DFT results

Task: estimate the r2SCAN meta-GGA result for Ca4 Ge1 N8 Sn3 (R-3m) (remark: without LO-TO splitting).
Answer: highest optical phonon frequency at Γ 605 cm^-1

Q: What does r²SCAN+U give for Co1 O3 Rb2 (Cmce) (remark: without LO-TO splitting)?
A: The highest optical phonon frequency at Γ is 743 cm^-1.

Q: What does r²SCAN+rVV10 give for Mn1 S5 Ta2 (Cmcm) (remark: has imaginary modes; without LO-TO splitting)?
A: The highest optical phonon frequency at Γ is 403 cm^-1.

Task: estimate the r²SCAN+U result for Fe1 O6 Rh1 Sr1 (P312) (remark: without LO-TO splitting).
Answer: highest optical phonon frequency at Γ 662 cm^-1

Q: What does r²SCAN+rVV10 give for C12H6N4O2Zn (Pc) (remark: without LO-TO splitting)?
A: The highest optical phonon frequency at Γ is 3192 cm^-1.

Q: What does r2SCAN meta-GGA give for Bi2 I1 O4 Sm1 (P4/mmm) (remark: without LO-TO splitting)?
A: The highest optical phonon frequency at Γ is 523 cm^-1.

Q: What does r2SCAN meta-GGA give for Al1 Nd3 Ni1 S7 (P63) (remark: without LO-TO splitting)?
A: The highest optical phonon frequency at Γ is 479 cm^-1.

Q: What does r²SCAN+rVV10 give for C4H12BKO12Sr (P1) (remark: without LO-TO splitting)?
A: The highest optical phonon frequency at Γ is 3760 cm^-1.

Q: What does r²SCAN+rVV10 give for Br3 I1 U1 (C2/m) (remark: without LO-TO splitting)?
A: The highest optical phonon frequency at Γ is 218 cm^-1.

Task: estimate the r2SCAN meta-GGA result for Hf1 Mg1 S6 Sc2 (R3) (remark: without LO-TO splitting).
Answer: highest optical phonon frequency at Γ 360 cm^-1

Q: What does r2SCAN meta-GGA give for NbCoSn half-Heusler (remark: without LO-TO splitting)?
A: The highest optical phonon frequency at Γ is 254 cm^-1.

Task: estimate the r2SCAN meta-GGA result for Cs2BeF4 (cesium tetrafluoroberyllate) (Pnma) (remark: without LO-TO splitting).
Answer: highest optical phonon frequency at Γ 841 cm^-1

Task: estimate the r²SCAN+rVV10 result for PbO (lead(II) oxide) (Cmcm) (remark: has imaginary modes; without LO-TO splitting).
Answer: highest optical phonon frequency at Γ 445 cm^-1

Q: What does r2SCAN meta-GGA give for Pd1 Sn1 Zr1 (F-43m) (remark: without LO-TO splitting)?
A: The highest optical phonon frequency at Γ is 195 cm^-1.

Q: What does r²SCAN+U give for Fe9O10 (P-1) (remark: without LO-TO splitting)?
A: The highest optical phonon frequency at Γ is 547 cm^-1.

Q: What does r2SCAN meta-GGA give for MgS (magnesium sulfide) (R3m) (remark: without LO-TO splitting)?
A: The highest optical phonon frequency at Γ is 378 cm^-1.
In the lab, MgS (Fm-3m) shows a highest zone-centre phonon of 240 cm⁻¹ (infrared spectroscopy).

Task: estimate the r2SCAN meta-GGA result for Rb2ZrF6 (P-3m1) (remark: without LO-TO splitting).
Answer: highest optical phonon frequency at Γ 577 cm^-1

Task: estimate the r2SCAN meta-GGA result for Ca6 H1 N1 Sn2 (Fm-3m) (remark: without LO-TO splitting).
Answer: highest optical phonon frequency at Γ 726 cm^-1

Q: What does PBEsol+U give for 6H-perovskite Ba3YbRu2O9 (remark: without LO-TO splitting)?
A: The highest optical phonon frequency at Γ is 791 cm^-1.

Task: estimate the r²SCAN+rVV10 result for Bi1 In2 Sb1 (I-42d) (remark: without LO-TO splitting).
Answer: highest optical phonon frequency at Γ 174 cm^-1

Task: estimate the r2SCAN meta-GGA result for Ca1 Ir1 O6 Pd1 (P-31c) (remark: without LO-TO splitting).
Answer: highest optical phonon frequency at Γ 701 cm^-1

Q: What does r²SCAN+rVV10 give for Ba5OS4 (I4) (remark: without LO-TO splitting)?
A: The highest optical phonon frequency at Γ is 253 cm^-1.

Q: What does r2SCAN meta-GGA give for Cr1 La2 S6 Sc1 (P21/c) (remark: without LO-TO splitting)?
A: The highest optical phonon frequency at Γ is 359 cm^-1.

Q: What does r2SCAN meta-GGA give for Na4PuO4(OH)3·2H2O (P-1) (remark: without LO-TO splitting)?
A: The highest optical phonon frequency at Γ is 3746 cm^-1.

Task: estimate the r²SCAN+rVV10 result for CsMgI3 (cesium magnesium iodide) (P63/mmc) (remark: without LO-TO splitting).
Answer: highest optical phonon frequency at Γ 276 cm^-1

Q: What does r2SCAN meta-GGA give for Sn2 Y1 (Cmcm) (remark: without LO-TO splitting)?
A: The highest optical phonon frequency at Γ is 183 cm^-1.

Q: What does r²SCAN+rVV10 give for In1 Si1 Te3 (C2/m) (remark: without LO-TO splitting)?
A: The highest optical phonon frequency at Γ is 484 cm^-1.

Task: estimate the r²SCAN+U result for BaCrF6 (C2/m) (remark: has imaginary modes; without LO-TO splitting).
Answer: highest optical phonon frequency at Γ 617 cm^-1

Task: estimate the r²SCAN+rVV10 result for Cu2 Mo1 Te4 (I-42m) (remark: without LO-TO splitting).
Answer: highest optical phonon frequency at Γ 277 cm^-1

Q: What does r2SCAN meta-GGA give for Ca3Si2As4 (C2/c) (remark: without LO-TO splitting)?
A: The highest optical phonon frequency at Γ is 493 cm^-1.

Q: What does r2SCAN meta-GGA give for Ag2 F6 Sr1 (P21/m) (remark: without LO-TO splitting)?
A: The highest optical phonon frequency at Γ is 414 cm^-1.

Q: What does r2SCAN meta-GGA give for H3 O9 P3 Sc2 (P63/m) (remark: without LO-TO splitting)?
A: The highest optical phonon frequency at Γ is 2506 cm^-1.